{"formula": "zirconium(IV) sulfide", "sg": "P-3m1, trigonal", "xc": "LDA", "atomic volume [Å^3/atom]": 21.1}
{"formula": "TaVN2", "sg": "P3m1, trigonal", "xc": "PBEsol", "atomic volume [Å^3/atom]": 11.2}
{"formula": "zinc-blende indium(III) antimonide", "sg": "F-43m, cubic", "xc": "RPBE", "atomic volume [Å^3/atom]": 37.9, "lab value": "volume 33.85 Å³/atom (diffraction)"}
{"formula": "mercurous oxide", "sg": "Pn-3m, cubic", "case": "at 1 GPa", "xc": "LDA", "atomic volume [Å^3/atom]": 21.5}
{"formula": "HfTi3O8", "sg": "Immm, orthorhombic", "xc": "LDA", "remark": "doubtful: it includes the strain energy of another functional's geometry", "E_f [eV per atom]": -3.46}
{"formula": "Ti4Ru5Ni", "sg": "P4/mmm", "case": "-1.5% biaxial strain in the (110) plane, other dimensions held", "xc": "PBEsol", "mean nearest-neighbour distance [Å]": 2.556, "shortest Ru nearest-neighbour distance [Å]": 2.508, "longest Ru–neighbour distance in the first coordination sphere [Å]": 3.030}
{"formula": "Ta2TiCrO8", "sg": "Imm2, orthorhombic", "xc": "PET-OMat-S (machine-learned potential)", "G_VRH [GPa]": 88.82, "Young's modulus (Voigt–Reuss–Hill average) [GPa]": 229.5}
{"formula": "PtZnO2", "sg": "P4/nmm, tetragonal", "case": "-0.75% biaxial strain in the (001) plane", "xc": "rev-vdW-DF2", "ε_⊥ (normal to the (001) plane) [%]": 0.561}
{"formula": "Ca3GeS", "sg": "Pm-3m, cubic", "xc": "HSE06", "calculated band gap [eV]": 0.54}
{"formula": "beta-nickel monoaluminide", "case": "at 1.5 GPa", "xc": "BLYP", "density of states N(E) averaged over approximately E_F ± 0.2 eV [states/eV per atom]": 0.424, "average Fermi velocity [10⁵ m/s]": 7.037}
{"formula": "Pb2AlNbO6", "sg": "P4/mmm, tetragonal", "case": "+1% biaxial strain in the (100) plane", "xc": "PBE", "energy difference ΔE with respect to the unstrained lattice [meV per atom]": 2.153, "average in-plane normal stress (+ tensile, − compressive) [GPa]": 2.999}
{"formula": "AuVO2", "sg": "R-3m, rhombohedral", "xc": "r2SCAN", "density of states N(E) averaged over approximately E_F ± 0.2 eV [states/eV per atom]": 0.401, "average Fermi velocity [10⁵ m/s]": 3.376, "spin polarisation near the Fermi level [%]": 85.84, "highest spin magnetic moment among all atomic sites [Bohr magnetons]": 0.861}